## YTiAl in P4/nmm, tetragonal
HSE06 hybrid DFT results
remark: without LO-TO splitting
highest-frequency Γ mode without LO–TO splitting: 291 1/cm

## Zn2CdHgS3Se in Pm, monoclinic, +2.4% biaxial strain parallel to (001), zero out-of-plane strain
Stillinger-Weber (force field) results
remark: without LO-TO splitting
highest-frequency Γ mode without LO–TO splitting: 418 1/cm

## Ga2Te5 (digallium pentatelluride) in I4/m, tetragonal, strained +1.2% in shear between [001] and [110]
DFT (PBEsol) results
remark: without LO-TO splitting
highest-frequency Γ mode without LO–TO splitting: 227 1/cm

## Rb2InBiI6 in R3, rhombohedral
HSE06 hybrid DFT results
remark: without LO-TO splitting
highest-frequency Γ mode without LO–TO splitting: 109 1/cm

## PbSe2 in I4/mcm, -1.5% uniaxial strain along [100]
DFT (PBEsol) results
remark: without LO-TO splitting
highest-frequency Γ mode without LO–TO splitting: 259 1/cm

## Sr2AuO2I in R-3m
r2SCAN meta-GGA results
remark: without LO-TO splitting
highest-frequency Γ mode without LO–TO splitting: 591 1/cm

## GeO2 in Ama2
PET-OMAD-S (machine-learned potential) results
remark: without LO-TO splitting
highest-frequency Γ mode without LO–TO splitting: 914 1/cm
measured: GeO2 (rutile, P42/mnm): highest zone-centre phonon = 870 cm⁻¹ (B2g Raman)

## HfZr2N in Immm, orthorhombic
HSE06 hybrid DFT results
remark: without LO-TO splitting
highest-frequency Γ mode without LO–TO splitting: 571 1/cm

## Cs2AuAs in Cmcm, orthorhombic, +1.5% isotropic strain within the (001) plane
DFT (PBEsol) results
remark: without LO-TO splitting
highest-frequency Γ mode without LO–TO splitting: 204 1/cm

## F in R-3m, at 4.5 GPa
r2SCAN+D3(BJ) results
remark: without LO-TO splitting
highest-frequency Γ mode without LO–TO splitting: 1035 1/cm

## InGa2P2Sb in Imm2, orthorhombic, uniaxial strain ε = -0.75% along [010]
DFT (PBEsol) results
remark: without LO-TO splitting
highest-frequency Γ mode without LO–TO splitting: 331 1/cm

## Cd3ZnTe4 in Amm2, +1.5% uniaxial strain along [100]
HSE06 hybrid DFT results
remark: without LO-TO splitting
highest-frequency Γ mode without LO–TO splitting: 159 1/cm

## BaMgO2 in P4/nmm, tetragonal
DFT (PBEsol) results
remark: without LO-TO splitting
highest-frequency Γ mode without LO–TO splitting: 546 1/cm

## SnSe2 (stannic selenide) in R-3m, rhombohedral, 4.5 GPa
r2SCAN+rVV10 results
remark: without LO-TO splitting
highest-frequency Γ mode without LO–TO splitting: 261 1/cm

## WRu4Al3 in I4/mmm, tetragonal, uniaxial strain ε = -2.25% along [100]
HSE06 hybrid DFT results
remark: without LO-TO splitting
highest-frequency Γ mode without LO–TO splitting: 384 1/cm

## KLaSrF6 in P3, trigonal
r2SCAN meta-GGA results
remark: doubtful; without LO-TO splitting
highest-frequency Γ mode without LO–TO splitting: 403 1/cm

## La2O in P63mc, hexagonal
r2SCAN meta-GGA results
remark: without LO-TO splitting
highest-frequency Γ mode without LO–TO splitting: 237 1/cm

## Cd2Mn3SSe4 in R3m, rhombohedral, constrained to the Cd2Zn3SSe4 lattice
DFT (PBEsol) results
remark: without LO-TO splitting
highest-frequency Γ mode without LO–TO splitting: 324 1/cm

## SnBr2I2 in C2/c, monoclinic
DFT-LDA results
remark: without LO-TO splitting
highest-frequency Γ mode without LO–TO splitting: 248 1/cm

## PtPbAsO6 in P312, trigonal
DFT (PBEsol) results
remark: without LO-TO splitting
highest-frequency Γ mode without LO–TO splitting: 646 1/cm

## Ra3SrS4 in Cmmm, orthorhombic
DFT (PBEsol) results
remark: without LO-TO splitting
highest-frequency Γ mode without LO–TO splitting: 235 1/cm

## Al3InPAsSb2 in Amm2, orthorhombic, constrained to the Al3GaPAsSb2 lattice
r2SCAN meta-GGA results
remark: without LO-TO splitting
highest-frequency Γ mode without LO–TO splitting: 412 1/cm

## BeHgZnS3 in Imm2, orthorhombic
r2SCAN+D4 results
remark: without LO-TO splitting
highest-frequency Γ mode without LO–TO splitting: 546 1/cm

## 2H-silver aluminium oxide, +2% isotropic strain within the (0001) plane
r2SCAN meta-GGA results
remark: without LO-TO splitting
highest-frequency Γ mode without LO–TO splitting: 782 1/cm
measured: unstrained AgAlO2 (3-layer polytype, R-3m): highest zone-centre phonon = 711 cm⁻¹ (powder, Raman)

## Mg2Cd2SSe3 in P3m1, trigonal, +2% isotropic strain within the (11-20) plane
DFT (PBEsol) results
remark: without LO-TO splitting
highest-frequency Γ mode without LO–TO splitting: 340 1/cm

## TiRu3C in Pm-3m, cubic, constrained to the ZrRu3C lattice
optB86b-vdW results
remark: without LO-TO splitting
highest-frequency Γ mode without LO–TO splitting: 521 1/cm

## Sr3As2 (tristrontium diarsenide) in P-3m1, trigonal
DFT (PBEsol) results
remark: without LO-TO splitting
highest-frequency Γ mode without LO–TO splitting: 160 1/cm

## Ba2In2AgAuSe2Te4 in Amm2, orthorhombic
PET-OMAD-S (machine-learned potential) results
remark: without LO-TO splitting
highest-frequency Γ mode without LO–TO splitting: 169 1/cm

## PdHgF6 in R-3, rhombohedral
PET-OMat-S (machine-learned potential) results
remark: without LO-TO splitting
highest-frequency Γ mode without LO–TO splitting: 535 1/cm

## Nb2Pt in I4/mcm, tetragonal, +0.8% isotropic strain within the (001) plane
DFT (PBEsol) results
remark: without LO-TO splitting
highest-frequency Γ mode without LO–TO splitting: 270 1/cm

## Co3Si in P63/mmc
HISS results
remark: without LO-TO splitting
highest-frequency Γ mode without LO–TO splitting: 381 1/cm

## PSI in C2/m, monoclinic
rVV10 results
remark: without LO-TO splitting
highest-frequency Γ mode without LO–TO splitting: 445 1/cm